Computed values

| compound | space group | case | measured | functional | remark | cell volume per atom [Å3/atom] |
|---|---|---|---|---|---|---|
| Bi2O2Se | I4/mmm | - | volume = 18.49 Å³/atom (diffraction) | PBE | - | 19.5 |
| germanium carbide | P3m1, no. 156 | -1.5% isotropic strain within the (0001) plane | - | r²SCAN | - | 11.6 |
| AlGaInSb₃ | P3m1, no. 156 | - | - | PET-OMat-S (machine-learned potential) | - | 32.2 |
| Pb₅SSeTe₃ | I4mm, no. 107 | ε_[001] = +0.8%, uniaxial | - | PET-MAD-S 1.6 (machine-learned potential) | - | 32.7 |
| ErZnKH₆ | P3m1, no. 156 | - | - | r²SCAN | not the ground state | 10.3 |
| ZnCd3O4 | P-43m | +2.25% uniaxial strain along [001] | - | PW91 | - | 15.6 |
| Ta₂SSe₃ | P3m1, no. 156 | - | - | PBE+D3(BJ) | - | 20.3 |
| PbP | P4/mmm, no. 123 | - | - | MACE-MPA-0 (machine-learned potential) | - | 26.0 |
| Ru₅Nb₄Ti | P4/mmm, no. 123 | - | - | vdW-DF2 | - | 16.8 |
| NaLuS2 | R-3m | - | volume = 21.49 Å³/atom (293 K, diffraction) | r²SCAN | - | 21.6 |
| WRuIr2O8 | Cmmm | -2% biaxial strain in the (100) plane | - | PBE | - | 10.8 |
| zinc-blende aluminium phosphide | - | - | - | GFN1-xTB (tight binding) | - | 21.5 |
| TaW3 | Pm-3n | -1% biaxial strain in the (110) plane | - | PET-OMAD-S (machine-learned potential) | - | 16.3 |
| Co2AlPb2 | P-3m1 | +1% biaxial strain in the (0001) plane | - | LDA | - | 18.2 |
| Li2MgSi2O6 | R-3 | at 9 GPa | - | PET-OMAD-S (machine-learned potential) | - | 8.2 |
| ZrTa2TiSi4 | Pmm2 | +0.75% uniaxial strain along [010] | - | MACE-MPA-0 (machine-learned potential) | - | 16.0 |
| 21R-carborundum | R3m, no. 160 | +1% isotropic strain within the (112̄0) plane | unstrained SiC (P3m1): volume = 10.33 Å³/atom (diffraction) | PET-OMAD-S+D3(BJ) (machine-learned potential) | - | 10.3 |
| HgGdRbSe₃ | Cmcm, no. 63 | - | - | PBE+U | - | 31.7 |
| Al₃In₃Ag₂Co₂ | Pm, no. 6 | - | - | vdW-DF-C09 | - | 17.7 |
| SnHfPb₂O₆ | P4/m, no. 83 | - | - | PBEsol | - | 13.6 |
| rock-salt hafnium mononitride | Fm3̄m, no. 225 | - | volume = 11.53 Å³/atom (diffraction) | PBE | - | 11.8 |
| Pt₃NbS₆Se₂ | P2/m, no. 10 | - | - | optB88-vdW | - | 20.2 |
| HfNi2Si2 | I4/mmm | at 3 GPa | - | PBE | - | 13.4 |
| Pb2ZrTiO6 | Fm-3m | - | - | PBE+U | - | 13.6 |
| gamma-tin(IV) nitride | - | - | - | PBEsol | - | 13.2 |
| Fe₄ZnCaO₈ | R3m, no. 160 | - | - | PBE | - | 11.3 |
| L21 SnCuNi₂ | - | ε_[111] = +2.4%, uniaxial | unstrained SnCuNi2 (Fm-3m): volume = 13.05 Å³/atom (diffraction) | PBEsol | - | 13.1 |
| Cu₂MgO₄ | I4₁/a, no. 88 | - | - | LDA | - | 9.4 |
| Ta3VO10 | Pmm2 | - | - | PBE | - | 12.4 |
| Ti5MoIr6 | Pm | -1.5% biaxial strain in the (010) plane | - | PBEsol | - | 14.4 |
| L12 Zn₃Nb | Pm3̄m, no. 221 | - | volume = 15.22 Å³/atom (diffraction) | SevenNet-l3i5 (machine-learned potential) | - | 15.4 |
| In₂Sc₃N₅ | Immm, no. 71 | pressurized to 5 GPa | - | PET-OMat-S (machine-learned potential) | - | 11.8 |